compound & space group & case & experiment & method & result \\
\hline
AgLuS$_2$ & I4$_1$md & - & - & HSEsol & calculated smallest direct gap 3.039 eV \\
C$_{18}$H$_8$S$_4$ & P2$_1$/c & - & - & DFT (LDA) & calculated smallest direct gap 1.819 eV \\
monoclinic RbCN & - & at 0.5 GPa & - & hybrid DFT (HSE06) & calculated smallest direct gap 6.796 eV \\
C$_2$Cl$_2$FNS & P2$_1$2$_1$2$_1$ & +2.4% equibiaxial strain in (001) & - & HSEsol & calculated smallest direct gap 5.175 eV \\
Ag2GeSSe2 & Cmc21 & - & - & sX-LDA & calculated smallest direct gap 1.182 eV \\
BeSe$_2$ & Pnnm & - & - & hybrid DFT (HSE06) & calculated smallest direct gap 1.336 eV \\
gamma-Si3N4 & Fd-3m & +0.8% uniaxial strain along [110] & unstrained Si3N4 (Fd-3m): band gap = 5.05 eV & r2SCAN0 & calculated smallest direct gap 5.809 eV \\
Na$_2$FeC$_5$N$_6$H$_4$O$_3$ & Pnnm & -1% equibiaxial strain in (001) & unstrained Na2FeC5N6H4O3 (Pnnm): optical gap = 2.45 eV (single crystal, along a, 100 K, polarized absorption) & hybrid DFT (HSE06) & calculated smallest direct gap 4.028 eV; hole mass (harmonic mean over directions) 4.395 m_e \\